Simulation summary

Compound; Symmetry; System; Functional; Remark; Result; experiment
ordered HgSe0.75S0.25; P-43m; +2.4% biaxial strain parallel to (001), zero out-of-plane strain; Stillinger-Weber (force field); -; "E(ε) − E(0) 11.38 meV/atom; average in-plane stress (tensile positive) 2.661 GPa"; -
HfTaC2; P2/m; P4/mmm ordering; PET-MAD-S 1.6 (machine-learned potential); -; relative energy vs. Pm ordering 17.14 meV/atom; -
TaMoC2; Pmm2; on the lattice of WMoC2; PBE; -; "DOS within ~0.2 eV of EF 0.584 states/eV per atom; Fermi velocity averaged over the Fermi surface 3.900 10⁵ m/s"; -
HMnO2; I4/m; -; r2SCAN; -; net spin moment 1.0 μB per atom; -
Ba2ScMn3O7; Pmmm; -; PBE+U; -; mean atomic volume 14 Å^3/atom; -
ordered Ba0.5Sr0.5TaO3; P4/mmm; -; SevenNet-l3i5 (machine-learned potential); -; "single-crystal elastic constant C44 45.37 GPa; Poisson's ratio (Voigt–Reuss–Hill average) 0.332; longitudinal sound speed in the polycrystalline material 5.770 km s⁻¹; aggregate shear-wave velocity VS 2.895 km s⁻¹; Debye temperature from elastic wave velocities 403.2 K"; -
ordered BeZnS1.5Se0.5; P3m1; -; GW (G0W0@PBE); -; calculated lowest direct bandgap 3.245 eV; -
ordered In0.25Ga0.75S; P3m1; -; PBE+D3; doubtful: it includes the strain energy of another functional's geometry; enthalpy of formation -0.7 eV per atom; -
SnCO4; Cc; -; LDA; doubtful: it includes the strain energy of another functional's geometry; enthalpy of formation -1.5 eV per atom; -
ordered Hf0.25Zr0.75O2; Amm2; -1.5% uniaxial deformation along [001]; PBE; -; "longest Hf bond length in the first coordination shell 2.073 Å; average strain perpendicular to the loading direction 0.149 %"; -
Mg2AgSn2; I41/amd; +2.25% biaxial strain in the (100) plane; PBEsol; -; "DOS within ~0.2 eV of EF 0.433 states/eV per atom; average in-plane stress (tensile positive) 1.490 GPa"; -
B2 ruthenium aluminide; -; -; revPBE; -; mean atomic volume 14 Å^3/atom; volume 13.39 Å³/atom (diffraction)
Li2CdSnGe2; R3m; -; PBEsol; -; calculated energy band gap 0.0 eV; -
Hf5Al2C3; R-3m; -; SevenNet-0 (machine-learned potential); -; B0 147 GPa; -
TiMo2SnS8; C2/m; (001) in-plane biaxial strain of +0.8%; PET-OMat-S (machine-learned potential); -; mean atomic volume 21 Å^3/atom; -
Sr2TiHfO6; Amm2; -; PBE; -; mean atomic volume 13 Å^3/atom; -
NiHfO3; R3c; -; PBE; -; maximum local spin moment 1.482 μ_B; -
Ba2SrSn3O9; P4/mmm; (001) in-plane biaxial strain of -1.5%; HSE06@PBE; -; calculated energy band gap 3.1 eV; -
ordered GaAs0.875P0.125; P3m1; (0001) in-plane biaxial strain of -1.6%; GFN1-xTB (tight binding); -; "E(ε) − E(0) 5.002 meV/atom; average in-plane stress (tensile positive) -2.161 GPa"; -
TiMoCoAl; Pmmm; (010) in-plane biaxial strain of -1.5%; EAM (force field); doubtful: it relaxed to a cell whose proportions differ from the given one's by over 8%; mean atomic volume 15 Å^3/atom; -
Mg3PtSe2Te2; Pmmm; -; MS2; -; enthalpy of formation -0.7 eV per atom; -
ordered In0.5Al0.25Ga0.25P0.75As0.25; Pmm2; under 2 GPa; SevenNet-0+D3(BJ) (machine-learned potential); -; mean atomic volume 23 Å^3/atom; -
CoNiSi4; R-3m; (10-10) in-plane biaxial strain of -1%; revPBE; -; DOS within ~0.2 eV of EF 0.177 states/eV per atom; -
xifengite (Fe5Si3); -; (0001) in-plane biaxial strain of -2%; CHGNet 0.3.0 (machine-learned potential); -; mean atomic volume 11 Å^3/atom; unstrained Fe5Si3 (P63/mcm): volume 11.58 Å³/atom (diffraction)